Calculated properties

tungsten trioxide [#14] by HISS → volume 13.5 Å³/atom; vs observed: WO3 (P4/nmm): volume = 13.83 Å³/atom (diffraction)
CuSnO2 [P63/mmc] by r2SCAN → volume 12.8 Å³/atom
thallium bismuth telluride [#160] by PBEsol → volume 34.3 Å³/atom
Al2Se5 [I4/m] by PBEsol → volume 23.6 Å³/atom
indium gallium antimonide In5GaSb6 [#156] by PBEsol → volume 33.6 Å³/atom
La2Ag2ZnHgGa4 [C222] by PET-OMat-S (machine-learned potential) → volume 21.5 Å³/atom
Ag2GeSSe2 [Imm2] by r2SCAN → volume 24.3 Å³/atom
magnesium lead selenide Mg2PbSe4 [#121] by HSE06 → volume 29.7 Å³/atom
ordered Ba0.8Sr0.2Te [#166], +1.2% uniaxial strain along [0001] by rev-vdW-DF2 → volume 42.2 Å³/atom
ZrIn2Ga [I4/mmm], at 1.5 GPa by PBEsol → volume 19.8 Å³/atom
intermetallic V2Ni2PtPd [#25], -1.5% biaxial strain in the (100) plane by OFR2 → volume 12.4 Å³/atom
intermetallic CaAg3Ga2 [#65] by LDA → volume 18.3 Å³/atom
intermetallic TaPt [#51] by PET-OMAD-S (machine-learned potential) → volume 15.9 Å³/atom
CaCu2SiS4 [#121] by HSE06 → volume 20.0 Å³/atom
Cs2NaTaTeSe3 [#8] by r2SCAN → volume 37.7 Å³/atom
ordered Hg0.6Zn0.4Te [#119], -2.4% uniaxial strain along [001] by Stillinger-Weber (force field) → volume 31.2 Å³/atom